Simulation summary

formula; symmetry; system; method; remark; result; expt.
Re3SnGe2; P6/mmm; on the lattice of Mn3SnGe2; HSE12s; doubtful: it relaxed to a cell whose proportions differ from the given one's by over 8%; average DOS within approximately ±0.2 eV of the Fermi level 0.965 states/eV per atom; -
Fe6AlGe; P4/mmm; -; vdW-DF-cx+SOC; -; "average DOS within approximately ±0.2 eV of the Fermi level 0.524 states/eV per atom; largest local spin magnetic moment μ_spin 2.297 Bohr magnetons; largest single-atom μ_orb (magnitude) 0.063 Bohr magnetons"; -
Na4KH5; R-3m; -; PBEsol; -; bulk modulus B 21 GPa; -
Al3PAs2; Cmc2_1; -; B3LYP; -; computed energy gap 3.12 eV; -
In2Ga2PSbAs2; Pm; -; HSE06; -; volume per atom 26.4 Å3/atom; -
Pt8NiPd; P4/m; -; LDA; -; "average DOS within approximately ±0.2 eV of the Fermi level 1.772 states/eV per atom; spin polarization near E_F -15.05 %; largest local spin magnetic moment μ_spin 0.629 Bohr magnetons"; -
InGa2SbAs2; Cm; -; PET-OMat-S (machine-learned potential); -; volume per atom 27.7 Å3/atom; -
BaAgBr6; R-3m; -; HSE06; -; volume per atom 32.5 Å3/atom; -
MoNi5; Cmmm; -; HSE06; -; average DOS within approximately ±0.2 eV of the Fermi level 0.452 states/eV per atom; -
In6GaAlSb8; R3m; -; LDA; doubtful: it includes the strain energy of another functional's geometry; heat of formation -0.10 eV/atom; -
HfTiInAl; P4mm; -; PBEsol; -; "bulk resistivity × MFP, directional mean 11.08 10⁻¹⁶ Ω m²; ρ_0λ within the basal plane 8.215 10⁻¹⁶ Ω m²; ρ × λ parallel to the c axis 36.54 10⁻¹⁶ Ω m²; ν_H 0.265; aggregate compressional wave velocity V_P 4.844 km s⁻¹; polycrystalline transverse sound velocity 2.738 km s⁻¹"; -
Na4H2ClBr; P2/m; at 6 GPa; r²SCAN; -; min. optical phonon freq. at Γ (imag. as negative) 71.29 cm-1; -
Mg3CdTe4; P-43m; at 2 GPa; r²SCAN; -; "unit-cell parameter a 6.383 Å; ρ_calc 4.442 g/cc; avg. NN distance r_NN 2.758 Å; min. Te–1NN distance 2.751 Å; maximum distance from Te to its first-shell neighbors 2.804 Å; relative volume change -4.583 %"; -
Ag4S3O3; P1; at 2.5 GPa; HSE06; -; computed minimum vertical band gap 1.046 eV; -
InGa3P4; P3m1; -3.6% biaxial strain in the (10-10) plane, other dimensions held; r²SCAN; -; "avg. NN distance r_NN 2.320 Å; min. Ga–1NN distance 2.288 Å; maximum distance from Ga to its first-shell neighbors 2.352 Å"; -
Mo6RhNi; Pm-3; -; MACE-MPA-0 (machine-learned potential); -; volume per atom 15.0 Å3/atom; -
Al2GaBAs4; Pmm2; -; MS1; -; average electron effective mass 0.21 m₀; -
ZrNi6Al; P4/mmm; +3% biaxial strain in the (110) plane, other dimensions held; r²SCAN; -; min. optical phonon freq. at Γ (imag. as negative) 125.2 cm-1; -
SnZnS2; R3m; -; HSE06; -; computed minimum vertical band gap 1.818 eV; -
bismuth niobate; P2/c; -; HSE12s+SOC; -; computed energy gap 3.18 eV; BiNbO4 (phase not stated): band gap 2.6 eV
indium oxide; Pmma; -; HSEsol; -; computed energy gap 1.54 eV; In2O3 (Ia-3): band gap 2.93 eV (single crystal, photoelectron spectroscopy)
WVS3Se; P3m1; +1.5% biaxial strain in the (0001) plane; rVV10; -; "average DOS within approximately ±0.2 eV of the Fermi level 0.346 states/eV per atom; spin polarization near E_F -67.55 %; largest local spin magnetic moment μ_spin 0.789 Bohr magnetons; strain energy E_s 5.954 meV atom⁻¹; half-trace of the in-plane stress tensor (compression negative) 3.240 GPa"; -
Pd2Au2Al; I4/mmm; -; PBEsol; -; "ρ_0λ within the basal plane 10.79 10⁻¹⁶ Ω m²; ρ × λ parallel to the c axis 12.18 10⁻¹⁶ Ω m²; ν_H 0.403; aggregate compressional wave velocity V_P 4.050 km s⁻¹; polycrystalline transverse sound velocity 1.633 km s⁻¹; Debye temperature (elastic) 222.0 K"; -
W8Al3C; P422; -; r²SCAN; -; volume per atom 14.4 Å3/atom; -